Simulation summary

| formula | symmetry | functional | remark | mean atomic volume [Å³ per atom] | measured |
|---|---|---|---|---|---|
| WCo3 | I4/mmm | r2SCAN meta-GGA | doubtful | 11.4 | WCo3 (P63/mmc): volume 11.69 Å³/atom (diffraction) |